When MoBO4 in I-4 is calculated with r²SCAN, the net magnetic moment μ is 0.17 μB per atom.

When MnGeF4 in R-3m is calculated with HSE06, the net magnetic moment μ is 0.83 μB per atom.

We ran GW (G0W0@HSE06) on Zr2SnSSe5 in P3m1 and found that its calculated band-gap energy is 1.23 eV.

We ran HSE06+D3(BJ) on monoclinic MoTe$_6$V$_2$ in C2/m, no. 12 (+1.5% [100] uniaxial strain, lateral dimensions fixed) and found that its calculated band-gap energy is 0.00 eV.

When Y2Ge2O7 in P43212 is calculated with vdW-DF-cx, the calculated minimum vertical band gap is 4.051 eV.

We ran r²SCAN on orthorhombic Ge$_2$Hf$_2$Pd$_4$Si$_2$Zr in Immm, no. 71 and found that its enthalpy of formation is -0.85 eV/atom.

When Pt3Ni4 in C2/m is calculated with PET-OMat-S (machine-learned potential) (remark: without LO-TO splitting), the highest phonon wavenumber at q = 0 (without LO–TO splitting) is 235 cm⁻¹.

When tetragonal Br$_2$O$_2$SnSr in P4mm, no. 99 is calculated with rev-vdW-DF2, the enthalpy of formation is -1.81 eV/atom.

When IrAg2Br6 in R-3, no. 148 (on the lattice of Ag2IrCl6) is calculated with HSE06+D3(BJ), the electronic density of states near the Fermi level (within about 0.2 eV) is 0.604 states/eV per atom.

We ran r²SCAN on trigonal BeMn$_2$Se$_2$Te in P3m1, no. 156 (remark: not the ground state; without LO-TO splitting) and found that its highest phonon wavenumber at q = 0 (without LO–TO splitting) is 496 cm⁻¹.

When hexagonal FeHfSb in P6$_3$mc, no. 186 is calculated with HSE06, the net magnetic moment μ is 0.60 μB per atom.

We ran r²SCAN on trigonal CoMn$_2$Ni$_5$ in P3m1, no. 156 and found that its volume is 11.5 Å3/atom.

When monoclinic GaSTe in P2$_1$/c, no. 14 is calculated with r²SCAN (remark: doubtful: two programs disagree under PBEsol), the cell length c is 7.698 angstrom.

We ran PBEsol on In7N2P2Sb3 in R3m and found that its calculated band-gap energy is 0.00 eV.

We ran r²SCAN on Zr3Fe2Ni in I4/mmm (remark: doubtful) and found that its enthalpy of formation is -0.14 eV/atom.

We ran LDA on orthorhombic GeO (germanium(II) oxide) in Cmce, no. 64 and found that its electron band mass is 0.38 m_e.

When C2H6N4O2 in P21/c is calculated with MACE-MPA-0+D3(BJ) (machine-learned potential) (remark: doubtful: it relaxed to a cell whose proportions differ from the given one's by over 8%), the volume is 8.6 Å3/atom. Experimentally, C2H6N4O2 (P21/c) has a volume of 8.79 Å³/atom (293 K, diffraction).

When orthorhombic Cu$_2$O$_3$Sr in Pmmn, no. 59 (pressurized to 10 GPa) is calculated with PBEsol, the maximum first-shell Sr–neighbour separation r$_{max}$ is 2.529 angstrom and the volume change is -9.080 %.

We ran r²SCAN on monoclinic FeKSe$_2$ in C2/c, no. 15 ((001) plane strained biaxially by -1.5%) and found that its volume is 27.3 Å3/atom.

We ran MACE-MPA-0+D3(BJ) (machine-learned potential) on rhombohedral CdLa$_2$MnO$_6$ in R$\bar{3}$, no. 148 and found that its isotropic shear modulus μ (Hill approximation) is 22.89 GPa, its isotropic Young's modulus in the Voigt–Reuss–Hill (VRH) scheme is 65.15 GPa, its single-crystal elastic constant C11 is 224.5 GPa, its single-crystal elastic constant C12 is 126.7 GPa, its single-crystal elastic constant C13 is 87.98 GPa and its single-crystal elastic constant C33 is 219.8 GPa.

When triclinic As$_2$BGa$_3$PSb in P1, no. 1 is calculated with PBEsol, the hole effective mass (harmonic mean over directions) is 0.127 m_e.

When monoclinic CdMgO$_6$Sn$_4$ in Pm, no. 6 ((001) plane strained biaxially by +2%) is calculated with rev-vdW-DF2, the strain energy E$_s$ is 1.560 meV atom⁻¹ and the ⟨σ$_∥$⟩ (tension positive) is 0.860 GPa.

When tetragonal AlPt$_8$ in I4/mmm, no. 139 is calculated with LDA (VWN), the electronic density of states near the Fermi level (within about 0.2 eV) is 0.918 states/eV per atom.

We ran r²SCAN on trigonal Co$_2$IrSi$_5$Ti in P3m1, no. 156 ((0001) plane strained biaxially by +0.5%) and found that its lattice constant a is 3.886 angstrom, its cell length c is 9.657 angstrom, its crystallographic density D$_x$ is 6.552 g/cm³, its mean nearest-neighbour (NN) spacing is 2.333 angstrom, its shortest Ti nearest-neighbour distance is 2.392 angstrom and its maximum first-shell Ti–neighbour separation r$_{max}$ is 2.749 angstrom.